First-principles data

[r2SCAN meta-GGA] tetragonal ZnPtY₂ [P4/mmm], under biaxial strain of -0.5% in the (001) plane (remark: without LO-TO splitting): highest Γ-point phonon frequency = 188 1/cm
[DFT (PBEsol)] orthorhombic ZrHf₂O₆ [Immm]: V/N = 10.7 Å3/atom
[r2SCAN meta-GGA] trigonal InGa₅N₆ [P3m1], +1% biaxial strain in (0001), no Poisson relaxation: hole conductivity effective mass (directional harmonic mean) = 0.585 mₑ, ΔE vs. the undeformed cell = 3.210 meV per atom, mean in-plane stress (negative in compression) = 4.205 GPa
[DFT (PBEsol)] orthorhombic InSb [Immm], under biaxial strain of -1% in the (100) plane: maximum first-shell Sb–neighbour separation r_max = 3.194 Å, out-of-plane strain ε⊥ for the (100) orientation = 0.779 %
[DFT (PBE)] rhombohedral FeBiO₃, -0.5% [112̄0] uniaxial strain (remark: not the ground state): strain averaged over the two transverse directions = 0.178 %
[GFN1-xTB (tight binding)] ZB InP (remark: without LO-TO splitting): highest Γ-point phonon frequency = 333 1/cm; vs experimental value: highest zone-centre phonon = 306.9 cm⁻¹ (zinc blende (B3), confocal micro-Raman)
[r2SCAN meta-GGA] tetragonal Ga₃Re [P4₂/mnm]: D(E) averaged from about 0.4 eV below to about 0.4 eV above EF = 0.489 states/eV per atom
[DFT (PBE)] Zr2SnPtS8 [C2/m], +2.4% biaxial strain in the (100) plane: maximum first-shell Sn–neighbour separation r_max = 2.669 Å, out-of-plane strain ε⊥ for the (100) orientation = -2.373 %